Simulation summary

## Sr3GaN3 (P63/m), (0001) surface, ending in Sr3GaN3 over Sr3GaN3, from the bulk band edges
HSE06 results
VBM depth below vacuum: 4.0 eV

## monoclinic BaAgAuBi2 intermetallic (P21/m), (001) slab, terminated by Ba over Bi
r2SCAN+rVV10 results
electron work function: 2.7 eV

## ZnSb2O6 (P42/mnm), Cl on O's site, site 4f at 0.31 0.31 0, in the growth that favours it most
r2SCAN with HSE06 band edges results
energy of formation for net charge +1 with the electron chemical potential at the VBM: 0.11 eV
energy of formation for net charge 0 with the electron chemical potential at the VBM: 2.85 eV

## monoclinic Sr2Ti6O13 (strontium titanium oxide) (C2/m)
r2SCAN+U results
distance to the convex hull: 16 meV atom⁻¹
volumetric mass density: 4.28 g/cm3

## HfSiO4 (I41/amd), Si on Hf's site next to Y on Hf's site
r2SCAN results
remark: the host may rearrange around Si_Hf–Y_Hf(+1)
(+1/0) defect level above the top of the valence band: -0.01 eV

## Y0.5In1.5O3 (Ia-3), random alloy
HSE06 results
calculated band gap with SOC: 3.24 eV
calculated E_g bowing factor: 0.69 eV

## rock-salt CaS(110) surface, terminated by CaS over CaS
r2SCAN results
change in distance of the outermost Ca atoms from the slab midplane on relaxation: -0.18 angstrom
change in distance of the outermost S atoms from the slab midplane on relaxation: 0.00 angstrom

## YbAgSi (P-62m), (11-21) surface, ending in AgSi over Yb and, on the other side, ending in 2 Si over 2 Yb
r2SCAN results
average surface energy: 1.16 J/m²
azimuthally averaged mean surface stress (tensile > 0): 0.7 N/m

## alpha-SnSe (Pnma)
r2SCAN+rVV10 results
mean atomic volume: 27 Å^3/atom
measured: SnSe (Fm-3m): volume = 27.27 Å³/atom (diffraction)

## Co0.5Ru0.5Ga (Pm-3m), random substitutional alloy
r2SCAN results
mixing energy: -1.2 meV atom⁻¹
interaction parameter Ω: -0.010 eV per shared site
volumetric mass density: 9.82 g/cm3
deviation from Vegard's law, (V − V_Vegard)/V_Vegard: 0.9 %

## cubic MgTe (magnesium telluride) (F-43m), iodine on the tellurium site, Δμ at the growth limit of lowest defect ΔH_f
r2SCAN+rVV10 with HSE06 band edges results
formation energy (E_F = E_g/2): 0.14 eV

## Ba2LaInSe4 (P2/m), (001) surface, ending in half a plane of BaIn over 2 Se
r2SCAN+rVV10 results
surface energy: 0.5 J/m²

## L21 TbAg2In(110) surface, terminated by TbAg2In over TbAg2In
r2SCAN results
directionally averaged tensile surface stress: 1.6 N/m

## tetragonal Ba2TeSe2 (I4/mmm), tellurium vacancy defect
DD-RSH-CAM results
(+2/0) defect level above the top of the valence band: 0.23 eV
(+2/0) defect level below the bottom of the conduction band: 2.03 eV

## monoclinic Ni3Sn4 intermetallic (C2/m), (010) slab, terminated by Ni3Sn4 over Ni3Sn4
r2SCAN results
directionally averaged tensile surface stress: 1.7 N/m

## tetragonal Ga2TeSe2 (I41md), praseodymium on the gallium site
r2SCAN+rVV10 with HSE06 band edges results
zero-phonon line energy E_ZPL for capture of a hole by the defect with charge -2: 1.96 eV
reorganisation energy λ for hole capture by a centre of charge -2: 0.64 eV
mean energy of the phonons coupled to hole capture by a centre of charge -2: 13 meV
classical barrier height E_b for nonradiative h⁺ capture at q = -2: 0.68 eV
emission peak energy for radiative hole capture in charge state -2: 1.32 eV
PL band width W(300 K) for hole capture by the -2 state: 0.43 eV

## monoclinic BaSe2O5 (P21/c), neutral selenium vacancy defect, Wyckoff position 4e at (0.19, 0.61, 0.74), Se-rich limit
r2SCAN results
unrelaxed formation energy E_f: 8.16 eV
change in total magnetic moment: 2 μB

## orthorhombic CaTaO2N(100) surface (Pmc21), terminated by O over Ta, from the bulk band edges
HSE06 results
VBM depth below vacuum: 6.0 eV

## orthorhombic MnPd2 intermetallic (Pnma), (013) slab, terminated by MnPd2 over MnPd2
r2SCAN results
directionally averaged tensile surface stress: 1.5 N/m

## orthorhombic Zn2VN3 (zinc vanadium nitride) (Cmc21), aluminum on the zinc site
r2SCAN with HSE06 band edges results
remark: further charges may be stable
(+1/0) defect level above the top of the valence band: 2.30 eV
(+1/0) defect level below the bottom of the conduction band: 0.04 eV

## ZnO (zinc oxide), defect pair of silicon on the zinc site and silicon on the zinc site
PBE0 results
remark: Si_Zn–Si_Zn(+4) may not be converged; at or just beyond a band edge in HSE06
(+4/+2) defect level above the top of the valence band: 2.92 eV
(+4/+2) defect level below the bottom of the conduction band: 0.30 eV

## InGaZnO4 (P2/m), Sn on Ga's site next to a vacancy of O, an ordered alloy
r2SCAN results
binding energy for (Sn_Ga-Vac_O)^{•••} formed from Sn_Ga^{•} + Vac_O^{••} (positive means attraction): -1.61 eV
binding energy for (Sn_Ga-Vac_O)^{•} formed from Sn_Ga^{•} + Vac_O^{×} (positive means attraction): 1.19 eV

## monoclinic Ag2CdGeTe3Se (Cm), praseodymium on the cadmium site, Δμ at the growth limit of lowest defect ΔH_f
r2SCAN+rVV10 with HSE06 band edges results
formation energy (E_F = E_g/2): 1.64 eV

## cubic MnCu7 intermetallic (Fm-3m), single aluminum impurity atom
r2SCAN results
remark: it replaces Mn
ΔH_soln (at solute saturation): -0.20 eV
volume change ΔV: -1.0 Å³ per solute atom